Formula  Symmetry  System  Functional  Mean atomic volume [Å³/atom]  experiment
rhombohedral Ni3C  -  (0001) in-plane biaxial strain of +2.4%  MS0  10  -
IrNiSi2  Pmc21  -  GGA-PBEsol  13  -
PbHgSe2  R3m  -  rVV10  34  -
ordered W0.5Mo0.5Se2  Cm  2 GPa  HSE06+D3  19  -
ordered HgS0.5Se0.5  P-4m2  -  WC  27  -
AlB3As4  R3m  -  r²SCAN  16  -
Sn4TiS4Se6  P3m1  (0001) in-plane biaxial strain of +1.5%  LDA  23  -
TiO2  Pna21  uniaxial [010] strain of +2%  PET-OMAD-S (machine-learned potential)  24  unstrained TiO2 (P42/mnm): volume 10.39 Å³/atom (diffraction)
BeAg2GeO4  I-4  -  SevenNet-0 (machine-learned potential)  12  -
Ti2GeSi2  Immm  -  TM  15  -
NbWCN  I41md  -  PET-OMat-S (machine-learned potential)  11  -
ordered Ba0.5Sr0.5Te  P4/mmm  1 GPa  GGA-PBEsol  38  -
Pt3Zn  I4/mmm  -  PET-OMat-S (machine-learned potential)  15  Pt3Zn (Pm-3m): volume 14.75 Å³/atom (diffraction)
Al4PAs3  Amm2  -  r²SCAN  22  -
antiperovskite Li3SeH  -  -  WC  12  -
MgGa3O  Pm-3m  -  HSE06  18  -
BiPTe  C2/m  at 1 GPa  rVV10  29  -
LaRuCoAs2  I-4m2  -  BEEF-vdW  19  -
Fe2PdPtNi4B4  Amm2  -  HSE06  10  -
delafossite YCuO2  R-3m  uniaxial [11-20] strain of -1%  r2SCAN+D3(BJ)  15  -
W2NbIr  Ama2  -  r²SCAN  16  -
Ru2NiAl3  P-3m1  -  optB88-vdW  13  -
Cs2NaRhF6  Fm-3m  -  CHGNet 0.3.0 (machine-learned potential)  17  -
Hf3NbRh2  P4/mmm  -  GGA-PBEsol  18  -